Cd4SiS6 (Cc): theory against experiment

Band gap: calculated: PBEsol 1.43 eV; PW91 1.56 eV; r²SCAN+rVV10 1.97 eV; mBJ 3.00 eV; GLLB-SC 3.01 eV; HSE06@PBE 2.52 eV; r2SCAN 1.97 eV; HSE06 2.56 eV; PBE 1.38 eV; AM05 1.55 eV; vdW-DF-cx 1.49 eV; PBE+D3(BJ) 1.54 eV; LDA 1.32 eV; r²SCANh 2.60 eV | measured: 2.75 eV (monoclinic)
Volume: calculated: PET-OMat-S+D3(BJ) (machine-learned potential) 22.86 Å³/atom; SevenNet-l3i5 (machine-learned potential) 24.23 Å³/atom; AM05 22.98 Å³/atom; PET-OMat-S (machine-learned potential) 24.26 Å³/atom; r²SCANh 23.33 Å³/atom; HSE06 23.68 Å³/atom; SevenNet-0 (machine-learned potential) 24.24 Å³/atom; r²SCAN+rVV10 22.87 Å³/atom; PBEsol 22.55 Å³/atom; PBE 24.28 Å³/atom; r2SCAN 23.39 Å³/atom | measured: 22.78 Å³/atom (diffraction)
Density: calculated: r2SCAN 4.32 g/cm³; r²SCAN+rVV10 4.42 g/cm³; HSE06 4.27 g/cm³; PBEsol 4.484 g/cm³; r²SCANh 4.34 g/cm³ | measured: 4.422 g/cm³ (monoclinic, calculated from X-ray cell)